Simulation summary

At the HSE06 level, Ag2InGaTe4 in #82 shows a calculated smallest direct band-gap energy Eg,dir of 1.08 eV and a calculated band gap with SOC of 0.85 eV. In experiments on AgGa0.5In0.5Te2 (alloy, I-42d), the band gap is 1.12 eV (film, 295 K, optical absorption edge).
According to r2SCAN+rVV10, Ru5Rh4 in #166 has an elastic shear modulus of 187 GPa and an elastic modulus (E) of 469 GPa.
According to r2SCAN, Zr3Co8Cu in #160 has a largest atomic magnetic moment of 1.71 μB, a Js of 0.70 T, a magnitude of the spin polarization at the Fermi level of 49 % and a ferromagnetic stabilization energy relative to the lowest competing magnetic order of 13 meV per magnetic atom.
According to DD-RSH-CAM with spin-orbit coupling, As2S5 in #43 has a calculated Eg^dir − Eg (DD-RSH-CAM) of 0.04 eV.
At the r2SCAN level, Hf3PN in #63 shows an elastic shear modulus of 120 GPa and an elastic modulus (E) of 298 GPa.
According to r2SCAN, CaTi2Rh3 in #123 has an E_form of -0.7 eV/atom.
According to the RPA on the spins' coupling (on r2SCAN+U's orbitals), monoclinic CuMnO2 has an E_AFM − EFM (RPA) of -43 meV per magnetic atom.
At the r2SCAN+rVV10 level, Hg2CdO2(SO4) in #2 shows a bulk elastic modulus of 70 GPa.